crystal & symmetry & case & measured & method & remark & result \\
\hline
VSiC$_{2}$ & P3m1, #156 & - & - & DFT-LDA & - & near-Fermi-level density of states (DOS, window half-width ≈ 0.4 eV) 0.395 states/eV per atom \\
Eu$_{2}$PI & R$\bar{3}$m, #166 & - & - & r²SCAN & - & total magnetic moment per atom 3.50 μB/atom \\
LaAgZn2 & Pnma & - & - & r²SCAN+SOC & doubtful: it includes the strain energy of another functional's geometry & ΔH$_{f}$ -0.33 eV atom⁻¹ \\
HfNbC & Cm, #8 & - & - & GGA-PBEsol & - & mean bond length at the Nb site for 3-fold coordination 2.187 Å; mean bond length at the Hf site for 3-fold coordination 2.254 Å \\
In$_{6}$NP$_{2}$As$_{3}$ & P1, #1 & point defect V$_{\mathrm{P}}^{0}$ (site 2 of 2), 24-atom host supercell, chemical potentials taken from the elemental phases & - & mBEEF & doubtful: it includes the strain energy of another functional's geometry & defect formation enthalpy ΔH$_{f}$ 2.23 eV \\
ZrTiO$_{4}$ & P$\bar{4}$2$_{1}$m, #113 & (1 0 0)-oriented surface, 7.1 Å thick film & - & HSE & doubtful: it includes the strain energy of another functional's geometry & surface formation energy 1.01 J/m^2 \\
Y$_{2}$MnGa$_{3}$ & P6$_{3}$/mmc, #194 & - & - & GGA-PBEsol & - & near-Fermi-level density of states (DOS, window half-width ≈ 0.4 eV) 0.745 states/eV per atom; spin polarization near the Fermi level -22.18 %; arithmetic mean of the Voigt and Reuss shear moduli 55.90 GPa; Hill Young's modulus E$_{H}$ 136.3 GPa; C$_{11}$ 146.9 GPa; C$_{12}$ 37.61 GPa \\
FeSbSe & P2$_{1}$/c, #14 & (0 1 0)-oriented surface, 12.1 Å thick film & - & HISS & - & computed band gap 0.60 eV \\
Co$_{5}$Ga$_{4}$Al & P4/mmm, #123 & (1 0 1)-oriented surface, 11.1 Å thick film & - & GGA-PBEsol & - & near-Fermi-level density of states (DOS, window half-width ≈ 0.2 eV) 0.662 states/eV per atom; spin polarization near the Fermi level -8.17 %; maximum atom-resolved spin moment 1.326 Bohr magnetons \\
IrAuSn$_{4}$ & P4/mmm, #123 & (1 0 1)-oriented surface, 7.5 Å thick film & - & HISS & - & computed band gap 0.00 eV \\
stannite Cu$_{2}$ZnGeSe$_{4}$ & I$\bar{4}$2m, #121 & point defect Ga$_{\mathrm{Cu}}$, 1-in-8 replacement & undoped Cu2ZnGeSe4 (I-4): band gap = 1.38 eV (powder, diffuse reflectance) & HSE & - & computed largest energy gap near the Fermi level 0.326 eV; computed E$_{gap}$ (HOMO-LUMO) 0.000 eV \\
Zn$_{2}$HgIn$_{3}$P$_{3}$S$_{3}$ & Cm, #8 & - & - & WC & doubtful: it includes the strain energy of another functional's geometry & mixing enthalpy with respect to R3m HgInPS and R3m ZnInPS -6.496 meV atom⁻¹ \\
Ti$_{2}$InN & - & (11$\bar{2}$0) slab, thickness t ≈ 9 Å (ordered-cell indices) & - & MS1 & - & vacuum work function 3.60 eV \\
Ca3SiO5 & P63mc & neutral O vacancy (site 3 of 3), 36-atom cell, from the pure elements & - & GGA-PBEsol & - & defect formation enthalpy ΔH$_{f}$ 5.86 eV \\
RhNiCu$_{2}$ & R$\bar{3}$m, #166 & (11$\bar{2}$0)-oriented surface, 5.1 Å thick film & - & PET-OMat-S (machine-learned potential) & - & surface formation energy 2.05 J/m^2 \\
Cd$_{6}$S$_{5}$Se & Cm, #8 & point defect V$_{\mathrm{Cd}}^{0}$ (site 3 of 6), 36-atom host supercell & - & GGA-PBEsol & doubtful & total magnetic moment per cell 0.357 Bohr magnetons; maximum atom-resolved spin moment 0.050 Bohr magnetons \\